r2SCAN+rVV10 gives the (11-20) surface of Ga3BN3P (#156) (7.9 Å film) (remark: doubtful: it includes the strain energy of another functional's geometry) a surface energy of 1.73 J/m².
LDA predicts that the (100) surface of ZrNb2N (#129) (9.8 Å film) has a near-Fermi-level density of states (DOS, window half-width ≈ 0.2 eV) of 0.882 states/eV per atom.
r2SCAN predicts that FeNiSe4 (#12) (remark: doubtful: it includes the strain energy of another functional's geometry) has a ΔEf of -0.27 eV per atom.
r2SCAN+SOC gives the neutral palladium self-interstitial in Pd2AuSe3 (#164) (36-atom cell) a near-Fermi-level density of states (DOS, window half-width ≈ 0.4 eV) of 0.340 states/eV per atom.
HISS predicts that a bismuth atom occupying an indium lattice site (11-fold site) in Ni2In3 (#164) (1 in 18) (remark: doubtful: the average over energy may be far from the value at the Fermi level itself, and can even change the other way) has a near-Fermi-level density of states (DOS, window half-width ≈ 0.4 eV) of 0.239 states/eV per atom.
rVV10 predicts that a freestanding sheet of Mg2VI6 (#12) (2 layers) has a cleaving energy of 0.28 J/m².
PBEsol gives the (10-10) surface of Ni2Si (dinickel silicide) (#189) (22.1 Å film) a near-Fermi-level density of states (DOS, window half-width ≈ 0.2 eV) of 0.456 states/eV per atom.
r2SCAN+SOC gives a neutral Si vacancy in LuAlSi (Cmcm) (36-atom cell, from the pure elements) (remark: doubtful: it includes the strain energy of another functional's geometry) an energy of formation of 1.61 eV.
r2SCAN gives Sb substituting for Se in Hf2TaS4Se2 (P-1) (1 in 8) a near-Fermi-level density of states (DOS, window half-width ≈ 0.4 eV) of 0.256 states/eV per atom.
HSE06 gives the (100) surface of Ba2CaS3 (Immm) (6.4 Å film) a calculated lowest direct bandgap of 2.048 eV.
MACE-MPA-0 (machine-learned potential) predicts that the (11-20) surface of NaO (disodium peroxide) (#194) (7.4 Å film) has a surface energy of 0.62 J/m².
HSE06 gives CdHg2S2Se (#36) a calculated lowest direct bandgap of 0.797 eV.
PBEsol predicts that Nb6Mo5Cu (#71) has an average volume per atom of 16.1 Å³/atom.
PBEsol predicts that the (0001) surface of W3Mo2 (#166) (9.1 Å film) has an E_vac − EF of 4.15 eV.
PBEsol predicts that a neutral H interstitial in Ca2RhPt3 (R-3m) (24-atom cell) has a near-Fermi-level density of states (DOS, window half-width ≈ 0.4 eV) of 0.542 states/eV per atom.
HSE06 gives a zinc atom occupying an indium lattice site in chalcopyrite silver indium ditelluride (1 in 8) a calculated largest eigenvalue gap in the neighborhood of the Fermi level of 0.997 eV and a calculated ε(lowest unoccupied) − ε(highest occupied) of 0.000 eV. When undoped AgInTe2 (I-42d) is measured, the band gap is 0.96 eV.